Simulation summary

crystal  symmetry  system  functional  remark  result  measured
ordered In0.6Ga0.4P0.2Sb0.8  R3m  -  PBEsol  without LO-TO splitting  maximum zone-center phonon frequency (no LO-TO splitting) 298 cm-1  -
ZrFe2OsB2  Cmmm  -  PBEsol  -  mean atomic volume 11 Å³ per atom  -
RuAl2  I4/mmm  (101) surface, 5.9 Å film  r2SCAN  -  mean nearest-neighbour distance 2.515 Å; slab thickness between the outermost nuclei 4.719 Å; separation of the closest pair of atoms 2.508 Å  -
Ba2Pd6BSb  C2/m  neutral native boron interstitial (B_i), calculated in a cell of 30 atoms  r2SCAN  -  greatest distance moved by any host atom 0.408 Å  -
CaZrV2O8  I-4m2  (100) surface, 3.5 Å film  HSE06  -  theoretical smallest valence-to-conduction band gap at the same k-point 4.431 eV  -
CuBO2  I-42d  -  r²SCAN+D3(BJ)-ATM  -  formation energy per atom -1.6 eV/atom  -
CaNi2P4 (100) surface  Fddd  5.1-Å-thick slab  SevenNet-0 (machine-learned potential)  -  surface energy per unit area 0.5 J/m^2  -
Co2Al5  R-3m  -  MACE-MPA-0 (machine-learned potential)  -  mean atomic volume 14 Å³ per atom  Co2Al5 (P63/mmc): volume = 13.67 Å³/atom (diffraction)
Ta6RhPt5  Immm  neutral tantalum monovacancy (V_Ta) (next to 7 Pt, 1 Rh and 4 Ta), vs. pure elements, 36 atoms/cell  SOGGA  doubtful: it includes the strain energy of another functional's geometry  formation energy 3.0 eV  -
InNbO4  P2/c  Lu substituting for Nb, 25% Lu  r²SCAN+rVV10  -  net spin magnetic moment per cell 2 μ_B; largest single-site spin moment (m_max) 0.679 μ_B  -
ZrTeSe4  P2/m  -  SevenNet-0+D3(BJ) (machine-learned potential)  -  formation energy per atom -0.7 eV/atom  -
ordered Sb2SSe0.5Te1.5  Cm  free-standing 2D crystal, 2L  r²SCAN+D3(BJ)  doubtful  electron affinity (EA) 5.6 eV  -